Computed values

Ru₁₂AlGa₂ [#87] by DFT (r2SCAN) => E_f -0.02 eV atom⁻¹
ZrTi₃Mn₂ [#123] by MACE-MPA-0 (machine-learned potential) => E_f -0.17 eV atom⁻¹
PdSeI₂ [#2] by MACE-MPA-0+D3(BJ) (machine-learned potential) => E_f -0.42 eV atom⁻¹
Ag₆Cu₃Al₂In [#12] by DFT (r2SCAN) => E_f 0.01 eV atom⁻¹
LaBiO4 [I41/a] by DFT (PBEsol) => E_f -2.06 eV atom⁻¹
YSc3Rh4Te4 [P-43m] by DFT (PBEsol) => E_f -1.09 eV atom⁻¹
Cu₂SnS₂Se [#36] by DFT (PBEsol) => E_f -0.33 eV atom⁻¹
Pd₂CoNiSb₈ [#2] by hybrid DFT (HSE06) => E_f -0.28 eV atom⁻¹
Sn₂Ag₃AuIn₂Bi₂ [#156] by hybrid DFT (HSE06) (remark: doubtful: it includes the strain energy of another functional's geometry) => E_f 0.12 eV atom⁻¹
Zr₂MoGe₂ [#127] by SevenNet-0 (machine-learned potential) => E_f -0.71 eV atom⁻¹
MgPb₂SnSe₄ [#12] by DFT (r2SCAN) => E_f -0.78 eV atom⁻¹
Zr₆CO₂ [#162] by vdW-DF2 => E_f -1.49 eV atom⁻¹
MoPt2-type WPt₂ by SevenNet-l3i5 (machine-learned potential) => E_f -0.37 eV atom⁻¹
Si5GeC2Sn2 [Cm] by DFT (r2SCAN) => E_f 0.23 eV atom⁻¹
C40 TiSi₂ [#180] by vdW-DF-cx (remark: doubtful: it includes the strain energy of another functional's geometry) => E_f -0.63 eV atom⁻¹; vs expt.: TiSi2 (Fddd): formation enthalpy -160 kJ/mol (mass spectrometry)
Cs₂PdTe₂ [#71] by PET-OMAD-S (machine-learned potential) => E_f -0.81 eV atom⁻¹